Compound; Space group; Case; Method; Remark; Result; measured
CrCuO2; R-3m; -; BEEF-vdW; -; bulk modulus B_0 142 GPa; bulk modulus = 156 GPa (3-layer polytype, powder, synchrotron XRD in diamond anvil cell)
galena (PbS); -; on the r2SCAN+rVV10 structure; HSE06 with spin-orbit coupling; -; calculated E_gap 0.30 eV; band gap = 0.4 eV (galena)
1T-VSe2; P-3m1; -; AM05; it relaxed far from the starting structure; V/N 22.7 A^3/atom; -
PbTl4Te3; I4/mcm; -; BEEF-vdW; -; "unit-cell parameter a 9.131 Å; unit-cell parameter c 13.691 Å"; a = 8.841, c = 13.056 Å (tetragonal, X-ray diffraction)
YCu; Pm-3m; -; r2SCAN; -; cohesive energy E_coh 4.24 eV/atom; -
V2Ag4O7; Pbca; -; BLYP; it relaxed far from the starting structure; V/N 18.9 A^3/atom; -
chalcopyrite ZnSiP2; -; on the r2SCAN structure; HSE06; on the structure from r²SCAN, of the electrons alone, at long wavelengths; "refractive index n 2.98; n_max − n_min 0.0133"; refractive index = 3.31 (at 600 nm, in the basal plane, 300 K), size of the birefringence = 0.0065 (at 2066 nm, 77 K)
MoBr3; Pmmn; -; rev-vdW-DF2; -; V/N 28.3 A^3/atom; volume = 28.70 Å³/atom (298 K, diffraction)